First-principles data

We ran DFT-PBE on AlBP2 (P-4m2, no. 115) and found that its heat of formation is -0.3 eV atom⁻¹.

When stishovite (silicon(IV) oxide) (4 GPa) is calculated with PET-OMat-S (machine-learned potential), the V/N is 8 A^3/atom. Experiment gives SiO2 (P42/mnm) at ambient pressure a volume of 7.77 Å³/atom (300 K, diffraction).

When InGaN2 (R-3m, no. 166) is calculated with PET-OMAD-S+D3(BJ) (machine-learned potential), the polycrystalline shear modulus in the Voigt-Reuss-Hill approximation is 105.7 GPa, the Young's modulus (Voigt–Reuss–Hill average) is 270.3 GPa, the second-order elastic constant C11 is 354.2 GPa, the second-order elastic constant C12 is 154.0 GPa, the second-order elastic constant C13 is 103.3 GPa and the second-order elastic constant C33 is 400.3 GPa.

When Bi4S3Te3 (Cm, no. 8) (+0.8% isotropic strain within the (100) plane) is calculated with PBE+D3(BJ), the d_max from Bi to its first coordination shell is 3.247 Å and the strain along the (100) plane normal is -0.918 %.

We ran DFT-r2SCAN on TiNbRu2 (P4/mmm, no. 123) (remark: without LO-TO splitting) and found that its highest phonon wavenumber at q = 0 (without LO–TO splitting) is 304 cm^-1.

We ran DFT-PBE on MgZnO2 (Pmc21, no. 26) and found that its V/N is 12 A^3/atom.

When Co3NiSi8 (Pm-3m, no. 221) (under uniaxial strain of -1% in the [110] direction) is calculated with DFT-PBEsol, the V/N is 13 A^3/atom.

We ran HSEsol on Na6AsBi (P-6m2) and found that its theoretical bandgap is 0.3 eV.

We ran MACE-MPA-0 (machine-learned potential) on IrPtNiAl3 (P4mm, no. 99) (remark: without LO-TO splitting) and found that its highest phonon wavenumber at q = 0 (without LO–TO splitting) is 366 cm^-1.

When TaVO5 (Pnma, no. 62) (-1.2% isotropic strain within the (001) plane) is calculated with DFT-r2SCAN, the unit-cell edge length a is 11.77 Å, the b is 5.493 Å, the cell length c is 7.086 Å, the crystal density is 4.521 g/cc, the average distance from each atom to its closest neighbor is 1.758 Å and the minimum first-shell coordination distance d_min of V is 1.691 Å. When TaVO5 (Pnma) is measured, a = 11.86, b = 5.516, c = 6.928 Å (diffraction, on the paper's own axes).

We ran PET-OMAD-S (machine-learned potential) on AuF (Fm-3m) and found that its V/N is 15 A^3/atom.

When In2Hf2O7 (C2/m, no. 12) is calculated with SevenNet-l3i5 (machine-learned potential), the polycrystalline shear modulus in the Voigt-Reuss-Hill approximation is 28.73 GPa, the Young's modulus (Voigt–Reuss–Hill average) is 79.09 GPa, the isotropic Poisson ratio (VRH) is 0.376, the polycrystalline longitudinal sound velocity is 4.630 km/s, the polycrystalline transverse sound velocity is 2.061 km/s and the θ_D^el is 277.1 K.